DFT results

HoAu4 (space group I4/m) by r2SCAN meta-GGA → volume 19 Å³ per atom; vs experiment: volume 18.48 Å³/atom (diffraction)
rhombohedral SrSnN2 (space group R-3m, #166) by r2SCAN meta-GGA → magnetic moment 0.0 μB per atom
tetragonal Ba4Hf3PoO12 (space group P4/mbm, #127) by a calculation of effective masses (r2SCAN on HSE06's structure, without spin-orbit coupling) → mean hole mass in r2SCAN 0.24 mₑ, density-of-states mass of the electrons 1.35 mₑ, electron mass in the lightest direction 0.36 mₑ, electron mass in the heaviest direction 12.5 mₑ, electrons' distance to the next band at their edge 0.02 eV, density-of-states mass of the holes 0.45 mₑ
rhombohedral ordered Ga0.5Al0.5H3 (space group R-3, #148) by r2SCAN meta-GGA → formation energy 0.1 eV per atom
cubic Os2HfGa (space group Fm-3m, #225) by time-dependent LDA → main peak of electron energy loss by TDDFT 23.6 eV
tetragonal CdIn2I4 (space group I-42m, #121) by r2SCAN+rVV10 → magnetic moment 0.0 μB per atom
SiP4S4 (space group P-4) by optB86b-vdW → magnetic moment 0.0 μB per atom
Cs2PdH4 (space group P42/mnm) by r2SCAN+rVV10 → formation energy -0.3 eV per atom
monoclinic CsHg2ScCl6 (space group Cm, #8) by r2SCAN+rVV10 → volume 27 Å³ per atom
trigonal Y2O2(O2) (space group P-3m1, #164) by r2SCAN+rVV10 → density 4.96 g/cm³, energy above competing phases 133 meV/atom, cohesive energy 6.51 eV/atom
monoclinic K2CdSiTe4 (space group C2, #5) by r2SCAN+rVV10 → magnetic moment 0.0 μB per atom
Ge2ICl3 (space group Pm), gap: HSE06, wavelength: 589, thickness: 500 by r2SCAN meta-GGA → calculated Kane energy of the transition across the least direct gap 2.24 eV
ZrCuSiAs-type LaMnAsO (space group P4/nmm, #129) by r2SCAN meta-GGA → volume 19 Å³ per atom
RbNa2TaS4 (space group I-42m) by r2SCAN meta-GGA → formation energy -1.4 eV per atom
trigonal CuTi3N2 (space group P-3m1, #164) by a learned potential, which relaxed it where DFT didn't → volume, as a learned potential alone relaxes it 11.38 Å³ per atom, formation energy, as a learned potential alone relaxes it -1.197 eV per atom, energy above rivals, as a learned potential alone relaxes it 87 meV per atom
rhombohedral Li2Ga2Al (space group R-3m, #166) by r2SCAN, from the optical spectrum → plasma energy of the free electrons 6.35 eV
hexagonal LuAuSi (space group P-6m2, #187) by r2SCAN meta-GGA → density 11.57 g/cm³, energy above competing phases -20 meV/atom, cohesive energy 4.94 eV/atom, states at Fermi level 0.15 per eV per atom
LiNbO3-type ZnTiO3 (space group R3c) by r2SCAN meta-GGA → density 5.22 g/cm³, energy above competing phases 35 meV/atom, cohesive energy 5.56 eV/atom; vs experiment: ZnTiO3 (R-3): density 5.16 g/cm³
triclinic MgCd(SeCN)4 (space group P-1, #2) by HSE06 hybrid DFT → calculated band gap 3.6 eV
cubic Os2HfAl (space group Fm-3m, #225) by r2SCAN meta-GGA → magnetic moment 0.0 μB per atom
monoclinic AlGeTe3 (space group C2/m, #12) by r2SCAN+D4 → formation energy -0.3 eV per atom
monoclinic TiSi2O6 (space group C2/c, #15) by r2SCAN+rVV10 → change of the mean refractive index with pressure 20.86 10⁻³ per GPa, largest stress-optic coefficient 19.5 per TPa, largest Brillouin figure n⁷p²/ρv 324.7 10⁻⁹ m² s/kg
rhombohedral Na2(NO3)I (space group R32, #155) by r2SCAN meta-GGA → density 2.88 g/cm³, energy above competing phases 28 meV/atom, cohesive energy 3.49 eV/atom
monoclinic RbNbOCl4 (space group C2, #5) by HSE06+D3 → calculated least direct gap 3.82 eV, density 3.30 g/cm³, energy above competing phases 2 meV/atom
BaHgSnS4 (space group Ama2) by r2SCAN+rVV10 → density 4.97 g/cm³, energy above competing phases 4 meV/atom, cohesive energy 3.72 eV/atom; vs experiment: BaHgSnS4 (β, orthorhombic): density 5.01 g/cm³ (calculated from X-ray cell)
trigonal Ba2H3I (space group P-3m1, #164) by PET-OMAD, quasi-harmonic to first order (on a structure that the potential relaxed and DFT didn't) → mean linear thermal expansion at 300 K by a learned potential 28.9 10⁻⁶/K, mean Grüneisen parameter at 300 K by a learned potential 1.86, thermal expansion along a at 300 K by a learned potential 33.9 10⁻⁶/K, thermal expansion along b at 300 K by a learned potential 33.9 10⁻⁶/K, thermal expansion along c at 300 K by a learned potential 19.0 10⁻⁶/K
NaLiHg2Sb2 (space group P-4m2) by r2SCAN meta-GGA → density 7.06 g/cm³, energy above competing phases 50 meV/atom, cohesive energy 1.74 eV/atom, states at Fermi level 0.02 per eV per atom
Li2CaF4 (space group I4/mmm) by r2SCAN meta-GGA → formation energy -3.6 eV per atom
cubic Cs2S (space group Fm-3m, #225) by HSE06 hybrid DFT → calculated band gap 2.9 eV
trigonal ZrGe2O6 (space group P-31m, #162) by r2SCAN meta-GGA → density 5.87 g/cm³, energy above competing phases 35 meV/atom, cohesive energy 5.83 eV/atom
rhombohedral InGa3SeS3 (space group R3m, #160) by an independent-particle absorption spectrum (r2SCAN+rVV10, shifted to HSE06's gap) → birefringence at 589 nm 0.167, refractive index at 589 nm 2.76, calculated height of the onset of absorption above the band gap 0.18 eV
Bi(CO3)F (space group Amm2) by HSE06, of the electrons alone, at long wavelengths → birefringence 0.322, refractive index 1.784